DFT results

At the HSE06 hybrid DFT level, bismuth substituting for mercury (3-fold site) in Sn2Hg3Cs2S8 [P-1] (on 1 of 6 sublattice sites) shows a calculated largest energy gap near the Fermi level of 1.893 eV and a calculated E_gap (HOMO-LUMO) of 0.000 eV.

At the HSE06 hybrid DFT level, titanium substituting for scandium in delafossite CuScO2 [R-3m] (on 1 of 13 sublattice sites) (remark: doubtful) shows a calculated largest energy gap near the Fermi level of 2.326 eV. Experiment gives undoped CuScO2 (3-layer polytype, R-3m) an optical gap of 3.88 eV (powder, UV-vis absorption spectra).

According to HSE06 hybrid DFT, a neutral indium vacancy (site 4 of 6) in AlIn6P2As5 [Cm] (supercell of 42 atoms) has a calculated largest energy gap near the Fermi level of 0.417 eV and a calculated E_gap (HOMO-LUMO) of 0.000 eV.

At the WC level, wurtzite-derived Mg2PN3 shows a calculated largest energy gap near the Fermi level of 3.702 eV and a calculated E_gap (HOMO-LUMO) of 3.702 eV. In experiments on Mg2PN3 (Cmc21), the band gap is 5.0 eV (powder, diffuse reflectance).

At the HSE06 hybrid DFT level, Bi substituting for Zn (site 1 of 2) in Cd2Hg3Zn3S8 [P-4] (1 in 6) shows a calculated largest energy gap near the Fermi level of 1.349 eV and a calculated E_gap (HOMO-LUMO) of 0.000 eV.

At the HSE06 hybrid DFT level, Nb substituting for Ba in Ba2LaRuO6 [R-3] (1 in 8) (remark: not the ground state; doubtful) shows a calculated largest energy gap near the Fermi level of 1.027 eV.

At the HSE06 hybrid DFT level, nickel substituting for silicon in CdSiP2 chalcopyrite (on 1 of 8 sublattice sites) shows a calculated largest energy gap near the Fermi level of 1.098 eV and a calculated E_gap (HOMO-LUMO) of 0.000 eV. Experimentally, undoped CdSiP2 (chalcopyrite, I-42d) has a band gap of 2.34 eV (single crystal, 300 K, optical absorption edge).

At the HISS level, ThCs2H2S4 [P-1] shows a calculated largest energy gap near the Fermi level of 3.939 eV and a calculated E_gap (HOMO-LUMO) of 3.939 eV.

According to r2SCAN meta-GGA, a neutral aluminum vacancy (next to 4 As) in Al2Ga2PAs3 [Amm2] (supercell of 32 atoms) has a calculated largest energy gap near the Fermi level of 1.148 eV and a calculated E_gap (HOMO-LUMO) of 0.000 eV.

According to HSE06@PBE, Si substituting for N (site 2 of 2) in SrMg2N2 [P4mm] (1 in 16) (remark: doubtful) has a calculated largest energy gap near the Fermi level of 0.766 eV.

At the HSE06 hybrid DFT level, rubidium substituting for cesium in PbMgKCs [P21/m] (Rb doping level: 12.5%) shows a calculated largest energy gap near the Fermi level of 0.261 eV and a calculated E_gap (HOMO-LUMO) of 0.261 eV.

At the B3LYP level, Ga substituting for In (next to 2 P and 2 S) in CuIn3P2S2 [P-4m2] (1 in 12) shows a calculated largest energy gap near the Fermi level of 1.308 eV and a calculated E_gap (HOMO-LUMO) of 1.308 eV.

At the DD-r2SCANH level, Mg2KRbH6 [P4/mmm] shows a calculated largest energy gap near the Fermi level of 4.783 eV and a calculated E_gap (HOMO-LUMO) of 4.783 eV.

According to PBE0-1/3, SnGe2Si13 [Cm] has a calculated largest energy gap near the Fermi level of 1.812 eV and a calculated E_gap (HOMO-LUMO) of 1.812 eV.

At the HSE06 hybrid DFT level, a neutral fluorine vacancy (3-fold site) in Ag2CaGeF8 [Cmmm] (supercell of 24 atoms) shows a calculated largest energy gap near the Fermi level of 1.670 eV, a calculated E_gap (HOMO-LUMO) of 0.609 eV, a cell spin magnetic moment of 1 μB and a maximum spin magnetic moment on a single atom of 0.105 μB.

According to HSE06 hybrid DFT, neutral tellurium on the zinc site (next to 2 S, 1 Se and 1 Te) in Zn5SSe3Te [P1] (supercell of 30 atoms) has a calculated largest energy gap near the Fermi level of 1.338 eV and a calculated E_gap (HOMO-LUMO) of 1.338 eV.

At the HISS level, Zr5K4O12 [P-3m1] shows a calculated largest energy gap near the Fermi level of 5.386 eV and a calculated E_gap (HOMO-LUMO) of 5.386 eV.

According to HSE06 hybrid DFT, antimony substituting for tellurium in a sheet of ZrHfS2Te2 (Sb doping level: 8.33%) (remark: doubtful) has a calculated largest energy gap near the Fermi level of 0.270 eV and a calculated E_gap (HOMO-LUMO) of 0.000 eV.

At the HLE17 level, In2GaAlAs4 [P-4m2] shows a calculated largest energy gap near the Fermi level of 0.454 eV and a calculated E_gap (HOMO-LUMO) of 0.454 eV.

According to HSE12s, iron substituting for germanium in orthorhombic CuGeO3 (on 1 of 6 sublattice sites) (remark: not the ground state) has a calculated largest energy gap near the Fermi level of 3.450 eV, a calculated E_gap (HOMO-LUMO) of 0.000 eV, a cell spin magnetic moment of 10 μB and a maximum spin magnetic moment on a single atom of 4.093 μB. As measured, undoped CuGeO3 (orthorhombic chain germanate, Pmma) has a band gap of 3.5 eV (optical absorption).

At the HISS level, Sc substituting for Sn in Sr2SnO4 [Cmce] (16.7% Sc) shows a calculated largest energy gap near the Fermi level of 4.628 eV, a calculated E_gap (HOMO-LUMO) of 1.267 eV, a cell spin magnetic moment of 1 μB and a maximum spin magnetic moment on a single atom of 0.447 μB. When undoped Sr2SnO4 (Cmce) is measured, the optical gap is 4.6 eV (roughly, at an unstated temperature, by optical absorption).

According to HSE06 hybrid DFT, In2Ga6P7As [Cm] has a calculated largest energy gap near the Fermi level of 1.820 eV and a calculated E_gap (HOMO-LUMO) of 1.820 eV.

According to M05, a neutral Te interstitial in Zn5Se3Te2 [R3m] (40-atom cell) has a calculated largest energy gap near the Fermi level of 2.541 eV and a calculated E_gap (HOMO-LUMO) of 2.541 eV.

According to DD-r2SCANH, NbCl2I2 [Immm] has a calculated largest energy gap near the Fermi level of 2.314 eV and a calculated E_gap (HOMO-LUMO) of 2.314 eV.

At the WC level, Rh2O3(II)-type Al2O3 shows a calculated largest energy gap near the Fermi level of 5.647 eV and a calculated E_gap (HOMO-LUMO) of 5.647 eV. In experiments on Al2O3 (phase not stated), the band gap is 8.85 eV (perpendicular orientation).

At the EV93 level, tellurium substituting for sulfur (site 1 of 4) in RbSbS2 [P-1] (on 1 of 16 sublattice sites) shows a calculated largest energy gap near the Fermi level of 2.055 eV and a calculated E_gap (HOMO-LUMO) of 2.055 eV.

At the HSE06 hybrid DFT level, Sr substituting for Y in BaYSe2F [P4/mmm] (1 in 8) shows a calculated largest energy gap near the Fermi level of 2.435 eV and a calculated E_gap (HOMO-LUMO) of 0.000 eV.

At the HSE06 hybrid DFT level, a neutral lithium vacancy in Ta2LiNaS4 [P-3m1] (supercell of 72 atoms) shows a calculated largest energy gap near the Fermi level of 0.887 eV and a maximum spin magnetic moment on a single atom of 0.041 μB.

At the HSE06 hybrid DFT level, a neutral V-on-Ti antisite in BaTiV2O8 [C2/m] (48-atom cell) (remark: doubtful) shows a calculated largest energy gap near the Fermi level of 2.691 eV.

According to HSE06 hybrid DFT, bismuth substituting for lead (site 4 of 4) in Pb4MgS2Se3 [Cm] (on 1 of 12 sublattice sites) has a calculated largest energy gap near the Fermi level of 0.422 eV and a calculated E_gap (HOMO-LUMO) of 0.000 eV.

At the TM level, NiSc4CaO8 [R3m] shows a calculated largest energy gap near the Fermi level of 1.978 eV and a calculated E_gap (HOMO-LUMO) of 1.978 eV.

According to HLE16, cadmium substituting for mercury (site 2 of 3) in Zn2Hg3Se5 [Cm] (on 1 of 9 sublattice sites) has a calculated largest energy gap near the Fermi level of 0.893 eV and a calculated E_gap (HOMO-LUMO) of 0.893 eV.